Compound	Space group	Case	Method	Remark	Result	experimental value
orthorhombic ScNbGa$_2$	#47	-	SCAN	-	density of electronic states g(E) within roughly 0.2 eV on either side of the Fermi level 0.544 states/eV per atom; average Fermi velocity 4.480 10⁵ m/s	-
orthorhombic Gd$_2$Fe$_3$Si$_6$	#65	-	PBE+U	-	magnetization M 1.09 μB/atom	-
CaV2O5	Pmmn	-	PBE+U	-	formation energy -2.81 eV atom⁻¹	-
monoclinic SnSi$_2$	#8	-	PET-OMat-S (machine-learned potential)	-	mean atomic volume 25.1 A^3/atom	-
face-centered cubic Ru	-	-	r2SCAN	-	density of electronic states g(E) within roughly 0.2 eV on either side of the Fermi level 1.044 states/eV per atom; average Fermi velocity 7.057 10⁵ m/s	-
PdTaNbSe$_6$	-	two-dimensional crystal	LDA	-	workfunction 5.35 eV	-
orthorhombic B$_3$P$_2$As	#44	-	r2SCAN	doubtful	CBM effective mass 0.30 mₑ	-
hexagonal Be	#194	pressurized to 4 GPa	PBEsol	-	cell parameter a 2.233 Å; c lattice constant 3.529 Å; theoretical density 1.964 g/cm3; mean distance to the closest neighbouring atom 2.185 Å; shortest Be–neighbor distance in the first coordination shell 2.185 Å; longest Be–neighbour distance in the first coordination sphere 2.233 Å	Be (P63/mmc) at ambient pressure: density 1850 kg/m³ (at STP); Be (α, P63/mmc) at ambient pressure: a = 2.287, c = 3.583 Å
InAlN2	P3m1	+0.5% biaxial strain in the (0001) plane	AM05	-	CBM effective mass 0.14 mₑ	-
HAlO2	-	sheet, -1.2% uniaxial strain in its plane, at right angles to a shortest lattice vector	r2SCAN+D4	doubtful: the differences between the cells may be largely numerical noise or rounding	hole eff. mass (directional harmonic avg.) 0.774 mₑ	-
tetragonal Ba$_4$Zr$_3$SnO$_{12}$	#123	(001) plane strained biaxially by +1%	rigid-ion Morse (force field)	-	frequency of the lowest Γ-point optical mode (negative values denote imaginary frequencies) 63.56 cm⁻¹	-
wurtzite GaP	#186	-	PET-OMat-S+D3(BJ) (machine-learned potential)	without LO-TO splitting	highest phonon wavenumber at q = 0 (without LO–TO splitting) 363 cm⁻¹	GaP (F-43m): highest zone-centre phonon 366 cm⁻¹ (300 K, infrared reflectivity)
monoclinic HfTi$_3$N$_4$	#12	+2.4% biaxial strain parallel to (100), zero out-of-plane strain	PBEsol	-	mean distance to the closest neighbouring atom 2.125 Å; shortest Hf–neighbor distance in the first coordination shell 2.183 Å; longest Hf–neighbour distance in the first coordination sphere 2.306 Å	-
10H-ZnS	-	-	PET-OMat-S (machine-learned potential)	-	mean atomic volume 20.2 A^3/atom	volume 19.76 Å³/atom (10-layer polytype, diffraction)
trigonal BaCd$_2$PSb	#156	-	LDA	-	formation energy -0.55 eV atom⁻¹	-
GeS	-	two-dimensional crystal, ε = +1.5% along the shortest lattice translation, zero transverse strain	PBE	-	frequency of the lowest Γ-point optical mode (negative values denote imaginary frequencies) 84.34 cm⁻¹	-